Compound	Space group	System	Theory	Remark	Result	experiment
tetragonal Ag₂CdSiS₄ (100) surface	I4̄2m, No. 121	slab thickness = 13.8 Å	HSE12	-	theoretical band gap 2.00 eV	bulk Ag2CdSiS4 (Pmn21): band gap 2.56 eV (powder, diffuse reflectance)
stishovite (SiO₂)	-	neutral Si vacancy, supercell of 24 atoms	r2SCAN+D3(BJ)	doubtful: the moment doesn't fit the electron count, so bands are partly filled on this k-mesh	net spin moment of the cell 3.879 μB; largest spin moment on one atom 0.519 μB	-
orthorhombic Zr₂NiSi₃	Fmmm, No. 69	Sc substituting for Zr (next to 2 Ni and 10 Si), site fraction 1/8	HSE12s+SOC	-	density of states within about 0.4 eV of the Fermi level 0.244 states/eV per atom	-
tetragonal ZrVPt₆	P4/mmm, No. 123	neutral Pt vacancy (next to 8 Pt, 2 V and 2 Zr), supercell of 32 atoms	TASK	-	density of states within about 0.4 eV of the Fermi level 0.684 states/eV per atom; spin polarisation near the Fermi level 59.20 %; net spin moment of the cell 6.55 μB; largest spin moment on one atom 2.165 μB	-
monoclinic Ca₂Ni₃O₈ (110) surface	C2/m, No. 12	slab thickness = 15.0 Å	BEEF-vdW	doubtful: it includes the strain energy of another functional's geometry	surface energy 1.03 J/m2	-
Hf2SSe3	P3m1	neutral Se vacancy (site 2 of 3), 24-atom cell, from the pure elements	r2SCAN+D3(BJ)	-	defect formation energy 4.17 eV	-
monoclinic InAl₂Ga₃Se₅S	Cm, No. 8	-	LDA	doubtful: it includes the strain energy of another functional's geometry	energy of mixing from InGa5Se5S and InAl5Se5S in the Cm structure -5.893 meV/atom	-
rhombohedral Zr₂ZnN	R3̄m, No. 166	Hf substituting for Zr, site fraction 1/14	AM05	-	density of states within about 0.4 eV of the Fermi level 0.498 states/eV per atom	-